Simulation summary

compound	space group	case	measured	method	V/N [Å³/atom]
tetragonal TiMn2Ir5C2	P4/mbm	-	-	PBE	13.2
Ba2TiZrO6	P4/mmm	-	-	rigid-ion Morse (force field)	13.8
MgZn3S4	P-43m	-1.5% biaxial strain in the (111) plane	-	PBE	20.5
CdZnSeTe	R3m	-	-	PBEsol	22.5
tetragonal InZnBiS4	I-4	at a pressure of 0.5 GPa	-	PET-MAD-S 1.6 (machine-learned potential)	26.0
rhombohedral InGaO3	R-3	-	InGaO3 (P63/mmc): volume 11.42 Å³/atom (diffraction)	PBE+D3(BJ)	11.6
AlBNP	P3m1	at 5 GPa	-	PBE	11.3
cubic LaBe	Pm-3m	-	-	PBEsol	22.4